HSE06 predicts that orthorhombic Ba$_{2}$Ag$_{6}$SnPb (Amm2) has a volume of 27 Å^3/atom.

PBEsol+D3(BJ) predicts that cubic PbZn$_{3}$S$_{4}$ (P-43m) has a calculated direct band gap of 1.730 eV.

r2SCAN predicts that triclinic Ta$_{4}$As$_{5}$P$_{3}$ (P1) has a density of 9.560 g/cm^3, an average distance from each atom to its closest neighbor of 2.526 Å, an a-axis length of 4.897 Å, a b of 6.756 Å, a c of 6.916 Å and an avg. distance from As to its 5 NNs of 2.674 Å.

PBEsol gives trigonal YZrAu$_{2}$Ge$_{2}$ (P3m1) an elastic stiffness constant C$_{33}$ of 107.9 GPa, an elastic stiffness constant C$_{44}$ of 56.47 GPa, a ν (Hill average) of 0.324, a polycrystalline longitudinal sound velocity of 4.071 km/s, an isotropic aggregate V$_{S}$ of 2.076 km/s and a Debye temperature from elastic constants of 258.6 K.

BEEF-vdW predicts that Hf3O (R-3c) has a lowest optical phonon frequency at Γ (imaginary shown as negative) of 91.24 cm^-1.

N12 gives Cu₂ZnTiS₄ (No. 121) a lowest optical phonon frequency at Γ (imaginary shown as negative) of 82.49 cm^-1.

PET-OMat-S+D3(BJ) (machine-learned potential) predicts that chalcopyrite CuGaSe$_{2}$ (+2.25% biaxial strain in the (110) plane, other dimensions held) (remark: without LO-TO splitting) has a maximum zone-center phonon frequency (no LO-TO splitting) of 229 cm^-1. Experiment gives unstrained CuGaSe2 (I-42d) a highest zone-centre phonon of 257 cm⁻¹ (polarised infrared reflectivity).

LDA predicts that L21 VRu$_{2}$Si (remark: not the ground state) has a volume of 12 Å^3/atom.